Calculated properties

r2SCAN+rVV10 run on ZnBa2O2I2 (space group C2/m) finished: net spin moment = 0.0 μ_B/atom
r²SCAN run on Chevrel phase Mo6CaS8 finished: heat of formation = -1.0 eV per atom
r²SCAN run on OsReB4 (space group Pmma) finished: net spin moment = 0.0 μ_B/atom
HSE run on Li2PbCl6 (space group R3) finished: calculated E_g^dir = 2.71 eV
r²SCAN run on TiHf5Ba6O18 (space group P-3m1) finished: heat of formation = -3.6 eV per atom
GGA-PBEsol run on Be2NiCo (space group Fm-3m), compare: elements finished: PBEsol equilibrium volume = 8.48 Å³/atom, formation energy calculated with the PBEsol functional = -0.435 eV per atom
r2SCAN, from the optical spectrum run on SnHgMg (space group P4mm) finished: conduction-electron plasma energy = 7.18 eV
r²SCAN run on brownmillerite In2Ba2O5 finished: atomic volume = 17 Å³/atom [experiment: volume = 16.97 Å³/atom (diffraction)]
r2SCAN+rVV10 run on CsRb2Ag3Sb2 (space group R3m) finished: atomic volume = 34 Å³/atom
GGA-PBEsol run on Pt4PrB (space group P6/mmm) finished: density = 15.86 g cm⁻³, D(E_F) = 0.32 per eV per atom
r²SCAN run on HfNb4SnC4 (space group R-3m) finished: density = 8.88 g cm⁻³, cohesive energy per atom = 7.28 eV per atom, D(E_F) = 0.344 per eV per atom
r2SCAN+rVV10 run on Li2CdGeS4 (space group Pmn21) finished: net spin moment = 0.0 μ_B/atom